DFT results

crystal	symmetry	functional	volume per atom [Å3/atom]	lab value
ordered InP0.5Sb0.5	P-4m2, no. 115	GGA-PBEsol	30	-
K3Ag	Pm-3m, no. 221	RPBE	53	-
PtNiSi	I-4m2	GGA-PBEsol	14	-
Mg2HgZnO4	Amm2, no. 38	GGA-PBE	14	-
FePd	R-3m	MEAM (force field)	14	-
normal spinel magnesium aluminate	-	rigid-ion Morse (force field)	9	volume = 9.87 Å³/atom (diffraction)
tetragonal silver gallium sulfide	-	r²SCAN	21	volume = 21.30 Å³/atom (diffraction)
Hf6Co3NiSi6	Cm, no. 8	r²SCAN	15	-
ordered Al0.5Ga1.5O3	Cm, no. 8	r²SCAN	10	-
ordered Na2Se0.5S2.5	Cm, no. 8	GGA-PBEsol	21	-
La6Ag2SiGeS14	P3	SCAN	23	-
MgHgZn2S4	Pm	PET-OMAD-S (machine-learned potential)	21	-